We ran PET-OMAD-S (machine-learned potential) on ordered Cd₀.₅Zn₀.₅Se in P3m1, trigonal and found that its lowest optical phonon at the zone centre (negative if imaginary) is 41.15 cm⁻¹.
When PtZnSeTe in P4/mmm, tetragonal (+1.2% [110] uniaxial strain) is calculated with GGA-PBEsol, the volume is 20.0 Å³ per atom.
When CsCl-type FeAl ([001] axis strained by +2%, remaining dimensions unchanged) is calculated with GGA-PBE, the net moment is 0.37 μB per atom.
When GaScO₃ in R32, rhombohedral is calculated with GGA-PBE (remark: doubtful), the hole mass (harmonic mean over directions) is 1.393 m_e.
We ran HSE06@PBE on In₂O₃ in P6/mmm, hexagonal and found that its calculated band gap is 1.89 eV. Measurements on In2O3 (bixbyite, Ia-3) find an optical gap of 3.71 eV.
We ran GGA-PBEsol on TiWTe₈ in P422, tetragonal and found that its energy of formation is -0.22 eV per atom.
We ran GGA-PBEsol on LiBiO₃ in R3c, rhombohedral and found that its lowest optical phonon at the zone centre (negative if imaginary) is 153.3 cm⁻¹.
When SrPbZr2O6 in P4/mmm is calculated with GGA-PBEsol (remark: doubtful), the mean electron mass is 0.83 electron masses.
We ran PET-MAD-S 1.6 (machine-learned potential) on NiAs-type PtPb (-0.5% isotropic strain within the (101̄0) plane) and found that its volume is 22.4 Å³ per atom. In experiments on unstrained PtPb (P63/mmc), the volume is 21.49 Å³/atom (diffraction).
We ran GGA-PBEsol on Ge5SiN8 in Pm (+2% biaxial strain in the (100) plane) and found that its lattice constant a is 7.914 Å, its lattice constant b is 3.115 Å, its lattice constant c is 8.148 Å, its density is 4.844 g/cm³, its mean distance to the nearest neighbour is 1.820 Å and its shortest distance from N to its first shell of neighbours is 1.746 Å.
When Sn₃As₂ in Pn3̄m, cubic is calculated with r²SCAN (remark: doubtful: the k-mesh, or the interpolation on it, may be too coarse), the density of states within about 0.2 eV of the Fermi level is 0.255 states/eV per atom.
We ran GGA-PBE on GaCu₃ in Pm3̄m, cubic and found that its energy of formation is -0.09 eV per atom.